Relaxed structures from a DFT study of Se on O's site in La2O3 (P-3m1)

They can include metastable forms and reference structures, such as a clean host or a free molecule. Learned potentials proposed many of the starting structures, and made any amorphous part.

A periodic cell (La24O35Se, charge +2), relaxed in r2SCAN:
60
Lattice="7.8705 0 -6.1266 -3.9353 6.8161 -6.1266 3.9353 6.8161 6.1266" pbc="T T T"
O 5.923 5.718 -8.361
O 1.943 5.677 -8.274
O 4.025 9.133 -8.307
La 3.899 4.611 -7.618
La 2 7.971 -7.649
La 5.839 7.9 -7.409
O 0.19 6.83 -6.196
O 3.947 6.822 -6.157
O 6.057 3.462 -6.1
O 5.905 9.987 -6.066
O -2.33 7.753 -5.046
La -0.047 9.032 -4.789
La 2.004 5.689 -4.68
La 3.924 2.278 -4.647
La -1.914 5.437 -4.565
La 3.909 9.06 -4.56
La 7.808 9.079 -4.564
La 7.788 2.53 -4.517
La 5.985 5.687 -4.525
La 5.782 12.465 -4.531
O 0.074 4.487 -4.013
O 3.999 4.56 -4.013
O 1.908 7.991 -4.011
O 5.893 1.174 -3.941
O 5.869 7.905 -3.899
O 3.889 11.309 -3.929
O 7.83 11.334 -3.892
O 8.094 4.748 -3.703
O -0.226 8.881 -2.425
O 0.04 2.299 -2.236
O 3.979 2.322 -2.196
O 2.002 5.729 -2.239
O 1.97 12.456 -2.186
O 5.954 5.646 -2.133
O 3.869 9.067 -2.122
O 7.792 9.148 -2.116
La 2.086 1.163 -1.592
La 0.065 4.552 -1.565
La 3.96 4.572 -1.57
La 1.884 7.945 -1.61
La 9.781 8.206 -1.561
La 0.082 11.097 -1.611
La 5.865 7.941 -1.453
La 3.941 11.353 -1.482
La 7.894 4.595 -1.335
O 10.223 5.896 -1.053
O 1.966 3.65 -0.066
O 5.917 3.422 -0.017
O 0.003 6.816 -0.001
O 3.922 6.809 0.031
Se 11.799 6.812 -0.004
O 1.809 10.166 -0.037
O 5.899 10.221 0.001
O 7.669 6.792 0.058
La 2.026 5.734 1.279
La 5.865 5.66 1.521
La 3.971 9.021 1.491
O 5.926 7.953 2.149
O 3.84 4.492 2.177
O 1.947 7.914 2.237
